Calculated properties

## MgAs4 (P41212)
r2SCAN+rVV10 results
elastic shear modulus: 31 GPa
Young's modulus: 78 GPa

## Li2PbO2(0 1 1) surface (P-1)
DFT-r2SCAN results
γ_surf: 0.4 J/m^2

## GaAl3O6 (P-1)
DFT-r2SCAN results
total magnetic moment per atom: 0.0 Bohr magnetons per atom

## ordered CuGa0.4Al0.6O2 (C2/m)
DFT-HSE06 results
calculated smallest valence-to-conduction band separation at the same k-point: 3.08 eV
calculated band gap with SOC: 3.07 eV

## SrLaCuTe3 (Pnma)
DFT-r2SCAN results
calculated E_gap: 1.1 eV

## CuGaTeSe (I212121)
r2SCAN+rVV10 results
formation energy: -0.4 eV per atom

## Mg8TiHg6Zn (Pmm2)
DFT-r2SCAN results
elastic shear modulus: 22 GPa
Young's modulus: 59 GPa

## MgNiPt5Au3 (Pmm2)
DFT-r2SCAN results
mean atomic volume: 16 A^3/atom

## ordered In0.5Ga0.5F2(0 1 0) surface (Pnma)
DFT-r2SCAN results
VBM depth below vacuum: 4.9 eV

## ScTaAl2 (P4/mmm), (102) surface
DFT-r2SCAN results
γ_surf: 1.6 J/m^2

## WO2(SO4) (P21/c)
HSE06+D3 results
total magnetic moment per atom: 0.0 Bohr magnetons per atom

## KNa3GeNb2TeO12 (R3)
DFT-r2SCAN results
theoretical density: 4.37 g/cc
E_hull (compound itself excluded from the hull): 38 meV/atom
E_coh per atom: 5.04 eV per atom

## RbHf9N10 (P-6m2)
DFT-r2SCAN results
total magnetic moment per atom: 0.0 Bohr magnetons per atom

## Cs2InBTe5 (Cc)
r2SCAN+rVV10 results
theoretical density: 4.80 g/cc
E_hull (compound itself excluded from the hull): 98 meV/atom
E_coh per atom: 3.14 eV per atom

## Ti13Se12S14 (P-3m1)
DFT (LDA) results
mean atomic volume: 18 A^3/atom

## ordered Rb0.5K0.5NbO3 (P4mm)
DFT-r2SCAN results
total magnetic moment per atom: 0.0 Bohr magnetons per atom

## Zr3NiSi3 (C2/m)
DFT-r2SCAN results
total magnetic moment per atom: 0.0 Bohr magnetons per atom

## Ge7V3O20 (Cmmm)
r2SCAN+U results
theoretical density: 5.74 g/cc
E_hull (compound itself excluded from the hull): 4 meV/atom

## TiRe3N6 (P63/mcm)
DFT-r2SCAN results
formation energy: -0.5 eV per atom

## AgAlTe2 (I-42d)
HSE06+D3 results
mean atomic volume: 29 A^3/atom
expt.: volume 29.31 Å³/atom (diffraction)

## KNiH9C2O10 (P-1)
r2SCAN+U results
theoretical density: 2.35 g/cc
E_hull (compound itself excluded from the hull): 0 meV/atom

## barium silicofluoride (R-3m)
DFT-r2SCAN results
incompressibility: 63 GPa

## HgIn4As4Se(11-26) surface (R3m)
r2SCAN+rVV10 results
remark: perhaps lowered by a distortion
γ_surf: 0.8 J/m^2

## Sn2Ta2O7 (C2/c)
r2SCAN+rVV10 results
elastic shear modulus: 58 GPa
Young's modulus: 147 GPa

## cobalt sesquioxide (R-3c)
DFT-HSE06 results
calculated smallest valence-to-conduction band separation at the same k-point: 3.79 eV
theoretical density: 6.58 g/cc
E_hull (compound itself excluded from the hull): 87 meV/atom
expt.: Co2O3 (hexagonal): density 5.18 g/cm³

## Sr2La2O5 (R-3m)
r2SCAN+rVV10 results
total magnetic moment per atom: 0.0 Bohr magnetons per atom

## Be2V2O7 (P-1)
r2SCAN+rVV10 results
formation energy: -2.6 eV per atom

## Rb2BaCa2ThO6 (C2/m)
HSEsol results
total magnetic moment per atom: 0.0 Bohr magnetons per atom

## CeGe24Si11O72 (P2)
DFT-r2SCAN results
formation energy: -2.1 eV per atom

## Mg6AsPN2 (I-42m)
r2SCAN+rVV10 results
mean atomic volume: 15 A^3/atom

## ordered Rb2SrTa1.5Nb0.5O7 (Amm2)
DFT-r2SCAN results
incompressibility: 96 GPa

## BaNb8O14 (Pbam), interstitial H
the study of a defect (r2SCAN, against HSE06's band edges) results
defect formation energy at mid-gap under the most favorable growth conditions: -0.26 eV